{"formula": "GeSiS3", "sg": "P21/c", "xc": "HSE", "calculated lowest direct bandgap [eV]": 2.90, "calculated band gap with SOC [eV]": 2.89}
{"formula": "low-temperature germanium disulfide", "sg": "Fdd2", "xc": "HSE", "calculated lowest direct bandgap [eV]": 3.61}
{"formula": "Li3Al3SiTe4Se4", "sg": "P2", "xc": "HSE", "calculated lowest direct bandgap [eV]": 3.09, "calculated band gap with SOC [eV]": 2.87}
{"formula": "InGaN2", "sg": "P3m1", "xc": "HSE", "calculated lowest direct bandgap [eV]": 0.79, "calculated band gap with SOC [eV]": 0.78, "measured": "In0.5Ga0.5N (alloy, wurtzite, P63mc): band gap 1.75 eV (film, 295 K, optical absorption)"}